Computed values

SnSiGe2 [P-4m2, no. 115]
functional: r²SCAN
a: 4.119 Å
unit cell dimension c: 11.70 Å

MnAl2 [Fddd, no. 70], silicon dopant on an aluminum site, 25% Si doping
functional: r²SCAN
remark: doubtful: the cells may differ in a second way, such as a distortion that only some of them made, so their differences needn't come from the stated change
a: 4.629 Å
unit-cell parameter b: 7.987 Å
unit cell dimension c: 8.610 Å
avg. dopant–NN distance (10 neighbors): 2.623 Å
ΔV_atom/V_atom: -6.618 %

Mn2Fe5Ni7 [P4/mmm, no. 123], silver dopant on a nickel site (site 2 of 4), 7.14% Ag doping
functional: GGA-PBEsol
a: 2.466 Å
unit cell dimension c: 25.15 Å
avg. dopant–NN distance (12 neighbors): 2.580 Å
ΔV_atom/V_atom: 2.308 %

PuIn [P4/mmm, no. 123]
functional: GGA-PBEsol
a: 3.106 Å
unit cell dimension c: 4.935 Å
density: 12.52 g/cm3
mean nearest-neighbour distance: 3.106 Å
minimum interatomic distance: 3.106 Å

L12 PtNi3 [Pm-3m, no. 221]
functional: r²SCAN
a: 3.623 Å
measured: a = 3.646 Å (295 K)

Pt5SSe4Te5 [P3m1, no. 156], phosphorus dopant on a selenium site (site 4 of 4), 1-in-12 replacement
functional: r²SCAN+D3(BJ)
a: 3.878 Å
unit cell dimension c: 25.48 Å
avg. dopant–NN distance (3 neighbors): 2.447 Å
ΔV_atom/V_atom: -0.864 %

Ba4B2N4O [Cmce, no. 64], cesium dopant on a barium site (10-fold site), 1-in-16 replacement
functional: r²SCAN
a: 15.98 Å
unit-cell parameter b: 7.291 Å
unit cell dimension c: 7.321 Å
avg. dopant–NN distance (10 neighbors): 3.120 Å
ΔV_atom/V_atom: 0.963 %

Li3CuCl4 [R3m, no. 160]
functional: HSE
a: 3.872 Å
unit cell dimension c: 37.79 Å
density: 2.296 g/cm3
mean nearest-neighbour distance: 2.364 Å
minimum interatomic distance: 2.353 Å

MgFeIr2 [P4/mmm, no. 123]
functional: GGA-PBEsol
a: 2.742 Å
unit cell dimension c: 7.337 Å

BaZnOS [P3m1, no. 156], chlorine dopant on an oxygen site, 1-in-9 replacement
functional: r²SCAN
a: 4.102 Å
unit cell dimension c: 6.102 Å
mean separation between the doped site and its nearest neighbour (NN): 2.373 Å
ΔV_atom/V_atom: 3.683 %

stannite Cu2CdSiTe4 [I-42m], Mo substituting for Cu, 1 in 8
functional: r²SCAN
a: 6.176 Å
unit cell dimension c: 11.92 Å
avg. dopant–NN distance (4 neighbors): 2.622 Å
ΔV_atom/V_atom: 1.470 %

Ag2CuPS4 [I-4, no. 82], silicon dopant on a phosphorus site, 1-in-4 replacement
functional: r²SCAN
a: 5.618 Å
unit cell dimension c: 10.11 Å
avg. dopant–NN distance (4 neighbors): 2.128 Å
ΔV_atom/V_atom: 0.394 %

ZrNbCu2Si4 [P4mm, no. 99]
functional: r²SCAN
a: 3.623 Å
unit cell dimension c: 8.956 Å

Hf6TiN7 [R-3m], Zr substituting for Hf (site 1 of 3), 5.56% Zr
functional: r²SCAN
a: 3.181 Å
unit cell dimension c: 54.34 Å
avg. dopant–NN distance (6 neighbors): 2.282 Å
ΔV_atom/V_atom: 0.201 %

Sc4GaC2Sb [P-6m2, no. 187]
functional: r²SCAN
a: 3.365 Å
unit cell dimension c: 14.37 Å

Sc8GaB18 [R-3m, no. 166], pair in the far arrangement
functional: r²SCAN
a: 9.364 Å
unit cell dimension c: 21.18 Å
minimum Ga–Ga separation: 5.407 Å

Sn7Ge6Si3 [Pm, no. 6], indium dopant on a tin site (site 1 of 7), 1-in-14 replacement
functional: r²SCAN
a: 6.003 Å
unit-cell parameter b: 4.189 Å
unit cell dimension c: 17.26 Å
avg. dopant–NN distance (4 neighbors): 2.607 Å
ΔV_atom/V_atom: -0.278 %

BSeS [P-1, no. 2], arsenic dopant on a selenium site, 1-in-12 replacement
functional: r²SCAN+D3(BJ)
a: 4.076 Å
unit-cell parameter b: 5.702 Å
unit cell dimension c: 6.319 Å
mean separation between the doped site and its nearest neighbour (NN): 2.001 Å
ΔV_atom/V_atom: -0.267 %

In4AlP2As3 [P1, no. 1]
functional: r²SCAN
a: 4.196 Å
unit-cell parameter b: 5.935 Å
unit cell dimension c: 11.10 Å

Hf3Ge2 [P4/mbm, no. 127], iridium dopant on a germanium site, 1-in-12 replacement
functional: r²SCAN
a: 7.110 Å
unit cell dimension c: 3.725 Å
avg. dopant–NN distance (9 neighbors): 2.767 Å
ΔV_atom/V_atom: 0.434 %

Ge9Si5 [Cm, no. 8], tin dopant on a silicon site (site 2 of 5), 1-in-15 replacement
functional: r²SCAN
a: 17.28 Å
unit-cell parameter b: 3.966 Å
unit cell dimension c: 9.712 Å
avg. dopant–NN distance (4 neighbors): 2.586 Å
ΔV_atom/V_atom: 1.431 %

Ga5Al3Te3Se5 [P3m1, no. 156], indium dopant on a gallium site (site 4 of 5), 1-in-15 replacement
functional: r²SCAN+D3(BJ)
a: 3.887 Å
avg. dopant–NN distance (4 neighbors): 2.636 Å
ΔV_atom/V_atom: 0.733 %

ScTaO4 [Pmn2_1, no. 31]
functional: HSE
a: 3.914 Å
unit-cell parameter b: 6.318 Å
unit cell dimension c: 9.416 Å
density: 4.135 g/cm3
mean nearest-neighbour distance: 1.906 Å
minimum interatomic distance: 1.828 Å

Sr2SbBr [R-3m], Te substituting for Sb, 1 in 7
functional: r²SCAN
a: 4.786 Å
unit cell dimension c: 22.16 Å
avg. dopant–NN distance (6 neighbors): 3.314 Å
ΔV_atom/V_atom: -1.241 %